Computed values

DFT (PBEsol) run on monoclinic Tl4Au5Te4 in C2/m, no. 12 finished: ρ = 10.50 g cm⁻³, density of states at the Fermi level = 0.20 per eV per atom
DFT (PBE) run on ZnBr6 in I41/a finished: computed minimum direct band gap = 2.25 eV
r2SCAN+rVV10 run on tetragonal CdIn4I6 in P4/mnc, no. 128 finished: atomic volume = 36 A^3/atom; vs lab value: volume 36.39 Å³/atom (diffraction)
r2SCAN meta-GGA run on LaIr3PbB in P6/mmm finished: bulk elastic modulus = 181 GPa
r2SCAN meta-GGA run on Ta4CN3 in Pm-3m finished: ρ = 15.04 g cm⁻³, formation energy with respect to competing phases = 284 meV per atom, energy of cohesion = 7.63 eV/atom, density of states at the Fermi level = 0.39 per eV per atom
r2SCAN meta-GGA run on RbBaCu2Te4 in P4mm finished: computed VBM–CBM gap = 0.0 eV
r2SCAN+U run on triclinic Cs3NiO2(O2)2 in P-1, no. 2 finished: atomic volume = 23 A^3/atom
HSE06 hybrid DFT run on triclinic GeBPO6 in P1, no. 1 finished: computed VBM–CBM gap = 6.7 eV
a study of an altermagnet's splitting in HSE06 (with r2SCAN's k-mesh correction) run on PbCu2Mn2Fe2S7 in C2 (remark: from a coarse k-mesh) finished: average altermagnetic splitting ⟨ΔE⟩ from HSE06 = 0.042 eV
Boltzmann equation in PET-MAD (on a structure that the potential relaxed and DFT didn't) run on monoclinic Ge3As2 in C2/m, no. 12, temperature: 300 finished: phonon MFP at 50% of cumulative κ_L at 300 K from the Boltzmann transport equation with an MLIP = 88.3 nm
r2SCAN meta-GGA run on hexagonal AgF in P63/mmc, no. 194 finished: atomic volume = 14 A^3/atom; vs lab value: AgF (Fm-3m): volume 14.89 Å³/atom (diffraction)
HSE06 hybrid DFT run on monoclinic La2MoO6 in C2, no. 5 finished: magnetization M = 0.0 μ_B/atom
HSE06 hybrid DFT run on rhombohedral BiI3 finished: computed VBM–CBM gap = 3.1 eV; vs lab value: band gap 1.78 eV (rhombohedral, indirect)
r2SCAN+rVV10 run on hexagonal KSrSb in P63/mmc, no. 194 finished: atomic volume = 35 A^3/atom
r2SCAN+U+rVV10 run on orthorhombic VCl4 in I222, no. 23 finished: atomic volume = 28 A^3/atom
r2SCAN meta-GGA run on tetragonal Mg2MnN2 in I4/mmm, no. 139 finished: magnetization M = 0.0 μ_B/atom
r2SCAN meta-GGA run on trigonal V2Os3Be in P-3m1, no. 164, without spin polarization finished: atomic volume = 13 A^3/atom
an optimally tuned hybrid (PBE-based) run on ScHfTi2N5 in Cm finished: tuned short-range Hartree–Fock exchange fraction = 13.2 %, quadratic spread of the Wannier function used to tune the functional = 1.92 Å²
HSE06 hybrid DFT run on tetragonal CsRb2CuO2 in I4/mmm, no. 139 finished: magnetization M = 0.0 μ_B/atom
r2SCAN+rVV10 run on orthorhombic FrCu2VS4 in Ama2, no. 40 finished: atomic volume = 24 A^3/atom
r2SCAN meta-GGA run on LiMnCl3 in R3c finished: largest local moment = 4.41 Bohr magnetons, saturation magnetization = 0.00 T, energy gain of the FM state over the most stable alternative spin configuration = -45 meV per magnetic atom
an optimally tuned hybrid with spin-orbit coupling run on orthorhombic Li2BaSiSe4 in Ama2, no. 40 finished: computed VBM–CBM gap = 4.3 eV; vs lab value: Li2BaSiSe4 (tetragonal, I-42m): band gap 2.47 eV
r2SCAN+rVV10 run on orthorhombic K2ZnO2 in Ibam, no. 72 finished: atomic volume = 16 A^3/atom
r2SCAN meta-GGA run on cubic Ta2MoOs in Fm-3m, no. 225 finished: DOS(E_F)/(mean DOS on the emptier side) = 0.43, average density of states on the emptier side = 0.58 per eV per atom